Calculated properties

Within HSE06@PBE, Al$_{5}$C$_{6}$Ga$_{5}$N$_{2}$ in P3m1, no. 156 is found to have a calculated energy band gap of 1.64 eV.

A sheet of Pb2SnGeS4 was studied in HSE06@PBE, where its calculated energy band gap equals 1.42 eV.

Within HSE06@PBE, SeTeZn$_{2}$ in R3m, no. 160 (+1% axial strain in the [0001] direction) is found to have a calculated energy band gap of 1.33 eV. In the lab, unstrained ZnSe0.5Te0.5 (alloy, F-43m) shows a band gap of 2.12 eV.

Within HSE06@PBE, antifluorite beryllium carbide is found to have a calculated energy band gap of 1.91 eV.

Fe$_{2}$NiSi in F$\bar{4}$3m, no. 216 (at p = 15 GPa) was studied in DFT (PBEsol), where its calculated energy band gap equals 0.00 eV.

Within HSE06@PBE, CdZnS2 in P-6m2 is found to have a calculated energy band gap of 2.05 eV.

Br$_{4}$CuNa$_{3}$ in P$\bar{4}$3m, no. 215 was studied in HSEsol, where its calculated energy band gap equals 3.39 eV.

Within hybrid DFT (HSE06), BiNaO$_{6}$SnTi in R3, no. 146 is found to have a calculated energy band gap of 3.54 eV.

Within DFT (r2SCAN), O$_{4}$SiTe in Cmmm, no. 65 is found to have a calculated energy band gap of 0.54 eV.

Ga$_{4}$SSe$_{2}$Te in P3m1, no. 156 was studied in HSE06@PBE, where its calculated energy band gap equals 1.21 eV.

Al$_{2}$As$_{3}$In$_{4}$Sb$_{3}$ in P3m1, no. 156 was studied in revPBE+D3(BJ), where its calculated energy band gap equals 0.00 eV.

Se$_{4}$Tl$_{3}$V in I$\bar{4}$3m, no. 217 was studied in LAK, where its calculated energy band gap equals 1.84 eV.

Within LDA (VWN), In3GaN3As in P3m1 is found to have a calculated energy band gap of 0.00 eV.

Ga$_{3}$InSe$_{2}$Te$_{2}$ in P3m1, no. 156 was studied in DFT (r2SCAN), where its calculated energy band gap equals 0.28 eV.

Within HSE06@PBE, Al$_{2}$As$_{5}$Ga$_{2}$In in Cm, no. 8 (+1% biaxial strain parallel to (001)) is found to have a calculated energy band gap of 1.41 eV.

CaCl$_{2}$H$_{2}$Rb$_{2}$ in P4/mmm, no. 123 was studied in DFT (LDA), where its calculated energy band gap equals 3.42 eV.

Within r2SCAN+rVV10, HfW2TiO8 in Cmmm (+1% uniaxial strain along [001]) is found to have a calculated energy band gap of 0.00 eV.

MgO$_{2}$Zn in P4/mmm, no. 123 (-1.5% biaxial strain parallel to (001)) was studied in PW91, where its calculated energy band gap equals 1.82 eV. Experiment gives MgO2Zn (alloy, P63mc) a band gap of 4.5 eV (film).

AsMnSbTi in P3m1, no. 156 was studied in DFT (LDA), where its calculated energy band gap equals 0.00 eV.

Within HSE06@PBE, Ge$_{8}$SSe$_{7}$ in Cm, no. 8 (-2.25% axial strain in the [010] direction) is found to have a calculated energy band gap of 1.31 eV.

Al$_{2}$B$_{2}$N$_{3}$P in Pmm2, no. 25 (at p = 0.5 GPa) was studied in DFT (LDA), where its calculated energy band gap equals 1.45 eV.

Within DFT (r2SCAN), a sheet of Bi2S3 (on the lattice of Bi2Se3) is found to have a calculated energy band gap of 1.12 eV.

BInN$_{4}$Sc$_{2}$ in Cm, no. 8 (under biaxial strain of +1.5% in the (010) plane, other dimensions fixed) was studied in r2SCANh, where its calculated energy band gap equals 1.68 eV.

ScAlN2 in P3m1 (+1.5% uniaxial strain along [0001]) was studied in GW (G0W0 from PBE), where its calculated energy band gap equals 4.17 eV.

A free-standing 2D crystal of MoS$_{4}$W was studied in hybrid DFT (HSE06), where its calculated energy band gap equals 2.36 eV.

MoO$_{9}$W$_{2}$ in Cmmm, no. 65 (-2.25% axial strain in the [010] direction) was studied in HSE06@PBE, where its calculated energy band gap equals 1.88 eV.

Within hybrid DFT (HSE06), HfS$_{2}$Se$_{2}$Sn in P2/m, no. 10 (+1.5% biaxial strain parallel to (100)) is found to have a calculated energy band gap of 0.00 eV.

alpha-lead fluoride in Pnma, no. 62 (-1% biaxial strain parallel to (010)) was studied in DFT (PBE), where its calculated energy band gap equals 4.20 eV. Experimentally, unstrained PbF2 (phase not stated) has a band gap of 5.8 eV (300 K).

Within HSE06@PBE, a sheet of As4P3Br3 (-1.2% uniaxial strain along a shortest lattice vector) is found to have a calculated energy band gap of 1.61 eV.

wurtzite aluminum nitride in P6$_{3}$mc, no. 186 ([0001]–[11$\bar{2}$0] shear strain: +3.6%) was studied in GW (G0W0 from PBE), where its calculated energy band gap equals 5.81 eV. Experiment gives unstrained AlN (wurtzite, P63mc) a band gap of 6.2 eV (300 K, direct).

NbSi$_{6}$Ti$_{2}$ in C222, no. 21 (+1.5% [010] uniaxial strain, lateral dimensions fixed) was studied in DFT (PBEsol), where its calculated energy band gap equals 0.00 eV.

Within PBE+D3(BJ), AsFeNSb in R3m, no. 160 (remark: doubtful) is found to have a calculated energy band gap of 0.00 eV.